DFT results

HSE06 run on Ca2ZnN2 (I4/mmm), on the lattice of Sr2ZnN2 finished: theoretical lowest direct band-gap energy E_dir = 1.809 eV [lab value: unstrained Ca2ZnN2 (crystalline Ca2ZnN2, I4/mmm): smallest direct gap 1.9 eV (powder)]
PBE+D3 run on RbPbI2Br (P4/mmm), at 3 GPa finished: CBM effective mass = 0.09 m0
TPSS run on Tl3AsO3 (R3m) finished: theoretical band gap = 1.36 eV
rigid-ion Morse (force field) run on ordered Mg0.5Zn0.5O (Pmn2_1) finished: volume = 11.8 Å³ per atom
B3LYP run on GeSiN2O (Cc) finished: theoretical band gap = 5.78 eV
PBE run on SrNi9P5 (P63/mmc) finished: largest atomic spin magnetic moment = 0.000 μB
PBEsol run on ordered Sn0.5Si0.5 (F-43m), -4.5% biaxial strain in the (111) plane finished: volume = 25.2 Å³ per atom
optB88-vdW run on Pt2Si3 (P6_3/mmc) finished: density of electronic states g(E) within roughly 0.2 eV on either side of the Fermi level = 0.311 states/eV per atom
PET-OMAD-S (machine-learned potential) run on SrSi2 (P-3m1) finished: elastic stiffness constant C44 = 46.64 GPa, Poisson's ratio (Voigt–Reuss–Hill average) = 0.261, longitudinal acoustic velocity (polycrystalline average) = 5.240 km/s, transverse elastic wave velocity in the polycrystal = 2.982 km/s, Debye temperature from elastic constants = 349.1 K [lab value: SrSi2 (P4332): Debye temperature 380 K (polycrystal, from elastic constants, quoted from Hashimoto et al.)]
HSE06@PBE run on KLiNb2O6 (R3m), +1.6% biaxial strain in the (0001) plane finished: theoretical band gap = 3.88 eV
PBEsol run on AgAsSe2 (R-3m) finished: ΔHf = -0.09 eV/atom [lab value: AgAsSe2 (phase not stated): formation enthalpy -54.4 kJ/mol (298 K, EMF)]
PBEsol run on Pb2SbVO6 (Amm2), on the lattice of Pb2SbTaO6 finished: nearest-neighbor distance averaged over all atoms = 1.990 Å, V-site bond length averaged over the 4 nearest neighbours = 1.763 Å
LDA run on monoclinic CsH2PO4 (P2_1/m), +1.12% shear strain between [001] and [010] (remark: doubtful) finished: hole effective mass (harmonic mean over directions) = 5.138 m0
PBE run on Mn3Cu3SbP2 (P-6) (remark: not the ground state) finished: volume = 14.0 Å³ per atom
PBE run on ordered MnIrSn0.5Si0.5 (Pmn2_1), +2% biaxial strain in the (001) plane, other dimensions held finished: nearest-neighbor distance averaged over all atoms = 2.538 Å, shortest Sn–neighbor distance in the first coordination shell = 2.615 Å, longest Sn–neighbour distance in the first coordination sphere = 2.946 Å
PBE run on Cu2Sb (P4/nmm) finished: density of electronic states g(E) within roughly 0.2 eV on either side of the Fermi level = 0.316 states/eV per atom